First-principles data

1. Ga₂AlAs₃ [Cm]: TPSS (remark: doubtful: it includes the strain energy of another functional's geometry) energy per atom referenced to the Imm2 atomic arrangement -0.350 meV/atom
2. Pb₃HfTi₂O₉ [Pm]: MACE-MPA-0 (machine-learned potential) (remark: without LO-TO splitting) maximum zone-center phonon frequency (no LO-TO splitting) 808 cm^-1
3. PtTe₂, atomically thin sheet: HSE06 calculated direct band gap 1.449 eV
4. Mg₃SSeTe [P3m1], +1% strain along [11-20], no Poisson relaxation: PBE calculated direct band gap 1.400 eV
5. MgBe₂P₂ [P-3m1]: PBEsol (remark: without LO-TO splitting) maximum zone-center phonon frequency (no LO-TO splitting) 526 cm^-1
6. ordered Hf₀.₅Zr₀.₅S₂ [Pc]: MACE-MPA-0+D3(BJ) (machine-learned potential) cell volume per atom 19.2 Å³/atom
7. TiW [P2₁/m]: PBEsol cell volume per atom 15.7 Å³/atom
8. cubic SrVO₃, P = 12 GPa: PBE cell volume per atom 10.9 Å³/atom; vs experiment: SrVO3 (Pm-3m) at ambient pressure: volume = 11.35 Å³/atom (diffraction)
9. KLaTiNbO₆ [F-43m]: PET-MAD-S 1.6 (machine-learned potential) cell volume per atom 12.5 Å³/atom
10. W₃MoSe₇Te [Cm], +1.12% [001]/[010] shear strain: PBE (remark: doubtful: the k-points may have missed a band edge, or a crossing of bands) calculated energy band gap 0.92 eV
11. ZrS₂ [Fm-3m]: PBEsol (remark: doubtful) DOS within ~0.2 eV of EF 0.197 states/eV per atom
12. SiCO₄ [C222₁]: PBE0@PBE calculated energy band gap 9.06 eV
13. Ca₃HfTiO₇ [I4mm]: r2SCAN ΔEf -3.45 eV atom⁻¹
14. GeBiSb₃S₇ [P3m1]: LDA reciprocal of the direction-averaged inverse hole effective mass 0.363 m_0
15. MoB₄ [Immm]: MACE-MPA-0 (machine-learned potential) K0 273 GPa
16. AgPt₂YO₄ [I4/mmm]: PBE cell volume per atom 13.5 Å³/atom
17. GeSiN₂O [Cm], (001) biaxial strain, ε = +3%: PET-OMat-S (machine-learned potential) cell volume per atom 13.7 Å³/atom
18. SnCdSe₂, atomically thin sheet, uniaxial strain of +3% parallel to the shortest primitive vector: r2SCAN in-plane transverse strain -0.335 %
19. NiCu₂Al [F-43m], P = 1.5 GPa: rVV10 minimum optical phonon frequency ω_min at the Γ point (imaginary modes negative) 172.4 cm^-1
20. CrTe₂, atomically thin sheet: PBEsol (remark: not the ground state) DOS within ~0.2 eV of EF 0.581 states/eV per atom, spin polarization near the Fermi level 66.43 %, maximum local spin moment 3.109 μB
21. TaWN₂ [Imm2], +4.5% [100]/[001] shear strain: PBEsol DOS within ~0.2 eV of EF 0.353 states/eV per atom, Fermi velocity averaged over the Fermi surface 5.379 10⁵ m/s
22. wurtzite GaP [P63mc], +1.2% shear strain between [11-20] and [0001]: PET-MAD-S 1.6 (machine-learned potential) E(ε) − E(0) 0.396 meV/atom, shearing stress (τ) 0.513 GPa
23. Ti₃InN [Pm-3m], uniaxial [110] strain of +1.5%: PBEsol ρ_calc 6.311 g/cm³, average distance from each atom to its closest neighbor 2.242 Å, shortest N–neighbor distance in the first coordination shell 2.052 Å, distance from nitrogen to the furthest atom in its first coordination sphere 2.090 Å, average lateral strain -0.621 %; vs experiment: unstrained Ti3InN (cubic, Pm-3m): density = 6.15 g/cm³ (X-ray density)
24. BaNaSi₄ [P2/m]: PBE DOS within ~0.2 eV of EF 0.346 states/eV per atom
25. KHgSb [P6₃/mmc]: PBE cell volume per atom 36.9 Å³/atom
26. Sn3Ge4Te7 [C2/m], -3% biaxial strain in the (010) plane: r2SCAN cell volume per atom 27.7 Å³/atom
27. GeSc₂Se₂Te₂ [I-4m2], (001) biaxial strain, ε = -1%: r2SCAN calculated direct band gap 0.794 eV
28. In₃I₂Br [P-6m2]: PET-OMAD-S (machine-learned potential) shear modulus (VRH average) 4.45 GPa, Hill-averaged Young's modulus 12.27 GPa, elastic stiffness constant C11 17.90 GPa, elastic stiffness constant C12 14.46 GPa, elastic stiffness constant C13 18.66 GPa, elastic stiffness constant C33 28.59 GPa
29. Sc₂GaAlO₆ [R3]: MACE-MPA-0+D3(BJ) (machine-learned potential) elastic stiffness constant C44 88.94 GPa, Poisson's ratio (Voigt–Reuss–Hill average) 0.287, longitudinal wave velocity of the polycrystalline aggregate 8.157 km s⁻¹, aggregate shear-wave velocity VS 4.461 km s⁻¹, Debye temperature derived from elastic moduli 681.0 K
30. Na₂Hf₃Cl₈ [R3m]: rev-vdW-DF2 calculated direct band gap 0.507 eV
31. Ni₃Ag₃Sn₂ [Pm], uniaxial [100] strain of +0.8%: PBEsol lattice parameter a 5.266 Å, b-axis lattice constant 4.322 Å, unit-cell parameter c 5.434 Å, ρ_calc 9.914 g/cm³, average distance from each atom to its closest neighbor 2.586 Å, shortest Ni–neighbor distance in the first coordination shell 2.501 Å
32. TbSnAs [P-6m2]: PBEsol DOS within ~0.2 eV of EF 3.005 states/eV per atom, Fermi velocity averaged over the Fermi surface 1.136 10⁵ m/s, spin polarization near the Fermi level -86.81 %, maximum local spin moment 5.613 μB